Simulation summary

According to HSE06 hybrid DFT, the (001) surface of Tl3ClBr2 (Immm) (13.7 Å film) has a calculated smallest direct gap of 3.506 eV.
At the BEEF-vdW level, neutral antisite Rh on the Co sublattice (Rh_Co) (site 1 of 2) in Al6Co2Ni3Rh (#38) (24-atom cell) shows a density of states within about 0.4 eV of the Fermi level of 0.466 states/eV per atom.
At the HSE06 hybrid DFT level, the (11-20) surface of Mg4IrPtSi2 (P-6m2) (10.5 Å film) shows a work function of 4.32 eV.
According to r2SCAN meta-GGA, Al4As3GaP2 (#119) has a volume of 21.9 Å³ per atom.
At the r2SCAN meta-GGA level, the (11-20) surface of InScO3 (R3m) (5.1 Å film) shows a surface energy of 1.36 J/m².
When Cd0.25Zn0.75S (alloy, P63mc) is measured, the band gap is 3.2 eV (film, optical absorption). According to HISS, the (11-20) facet of ordered Cd0.25Zn0.75S (#160) (3.9 Å film) has a calculated smallest direct gap of 4.200 eV.
According to HISS, Al2As3Ga5Sb4 (#44) has a calculated widest gap near the Fermi level of 1.000 eV and a calculated gap between filled and empty levels of 1.000 eV.
At the r2SCAN meta-GGA level, Ta4IrRuAl6 (P-3m1) shows a density of 10.69 g/cm³, a mean distance to the nearest neighbour of 2.633 Å, a lattice constant a of 5.125 Å, a lattice constant c of 8.051 Å, a mean distance from Ru to its 6 nearest neighbours of 2.505 Å and a mean distance from Ir to its 6 nearest neighbours of 2.517 Å.
According to r2SCAN meta-GGA, a W-for-Ta substitution (W_Ta) in Pt2RuTa (#123) (1 in 8) has a lattice constant a of 3.858 Å, a lattice constant c of 4.049 Å, a mean distance from the doped site to its 12 nearest neighbours of 2.753 Å and a change in volume per atom of -0.212 %.
According to HSEsol, a Pb-for-Ta substitution (Pb_Ta) in IrSiTa (#62) (1 in 8) has a density of states within about 0.4 eV of the Fermi level of 0.222 states/eV per atom.
According to r2SCAN meta-GGA, CO2Ti6 (#58) has a lattice constant a of 4.770 Å, a lattice constant b of 5.207 Å and a lattice constant c of 8.973 Å.
According to r2SCAN meta-GGA, chi-Co3W has a reflectance at 589 nm of 64.20 %, a refractive index at 589 nm of 5.913, an extinction coefficient at 589 nm of 4.276, a refractive index at 193 nm of 0.948 and an extinction coefficient at 193 nm of 2.490.
According to MS1, Ta substituting for V (site 1 of 2) in monoclinic InVO4 (C2/m) (1 in 4) (remark: doubtful: it includes the strain energy of another functional's geometry) has a substitution energy of -1.25 eV.
At the HSE06 hybrid DFT level, a Sn-for-Zn substitution (Sn_Zn) in zinc-blende TeZn (1 in 16) shows a substitution energy of 1.97 eV.
At the r2SCAN meta-GGA level, a Sb-for-Se substitution (Sb_Se) (site 4 of 6) in a sheet of PdSe6WZr (1 in 18) shows a density of states within about 0.4 eV of the Fermi level of 0.262 states/eV per atom.
At the r2SCAN+rVV10 level, the (0 1 0) facet of As2Sr3 (#71) (11.9 Å film) shows a surface energy of 0.52 J/m².
At the r2SCAN meta-GGA level, a neutral Zn vacancy in Y8IrZn2 (P-1) (33-atom cell) shows a density of states within about 0.4 eV of the Fermi level of 0.833 states/eV per atom.
At the HSE06 hybrid DFT level, Sc5CoNi4 (P4/mmm) (remark: doubtful: it includes the strain energy of another functional's geometry) shows an energy of formation of -0.52 eV per atom.
At the HSE06 hybrid DFT level, CaZnP (C2/m) shows a calculated band gap of 1.25 eV.
At the DFT-LDA level, a Pb-for-Ge substitution (Pb_Ge) (site 9 of 13) in ordered Ge0.8125Si0.1875 (#160) (1 in 39) (remark: doubtful: it includes the strain energy of another functional's geometry) shows a substitution energy of 0.82 eV.
At the r2SCAN meta-GGA level, a neutral Cd vacancy (site 3 of 3) in Pb4Cd3SnSe8 (Pm) (32-atom cell) shows a mean outward shift of the defect site's first shell of neighbours of 0.240 Å and a largest shift of a host atom of 0.451 Å.
At the DFT (PBEsol) level, an Al-for-Ni substitution (Al_Ni) (site 2 of 3) in Fe3Ni5Pt2 (#123) (10% Al) shows a lattice constant a of 2.595 Å, a lattice constant c of 17.64 Å, a mean distance from the doped site to its 12 nearest neighbours of 2.596 Å and a change in volume per atom of 1.129 %.
At the AM05 level, the (0 1 0) facet of La3NPSb (#11) (12.9 Å film) shows a calculated smallest direct gap of 0.533 eV.
At the HSE06 hybrid DFT level, a F-for-O substitution (F_O) in ILaNa2O6 (#148) (1 in 18) (remark: doubtful: a label or description may not fit the structure that was computed) shows a mean distance from the doped site to its nearest neighbour of 2.224 Å.
At the DFT (PBEsol) level, a (110) surface slab of FeNiTi4 (about 8 Å thick, with Co for the outermost Fe) shows a work function of 4.09 eV.
According to PET-OMat-S+D3(BJ) (machine-learned potential), ordered HfSe1.25S0.75 (#6) has a volume of 23.6 Å³ per atom.
According to HSE06 hybrid DFT, the (1 0 0) facet of F5K2Ti (#71) (4.0 Å film) has a net moment of 0.12 μB per atom.
According to OFR2, a Mo-for-Nb substitution (Mo_Nb) in Ba2LaNbO6 (#148) (1 in 4) (remark: doubtful: it includes the strain energy of another functional's geometry) has a substitution energy of 3.11 eV.
At the DFT (PBEsol) level, a neutral I vacancy defect (Vac_I) in I2O7Ti (#36) (40-atom cell) shows a net spin moment of the cell of 1 μB and a largest spin moment on one atom of 0.299 μB.
At the r2SCAN+SOC level, C8In4P4ScTi15 (#156) shows a density of states within about 0.4 eV of the Fermi level of 0.468 states/eV per atom.
According to HSE06 hybrid DFT, ZrV7C4S4 (Cmc21) (far pair) (remark: doubtful: it includes the strain energy of another functional's geometry) has an interaction energy of the pair (negative for attraction) of 0.021 eV.
According to r2SCAN meta-GGA, the (1 0 0) facet of AlBaSnZn2 (#107) (9.2 Å film) has a mean distance to the nearest neighbour of 2.816 Å, a distance between the film's outermost nuclei of 7.209 Å and a shortest distance between two atoms of 2.567 Å.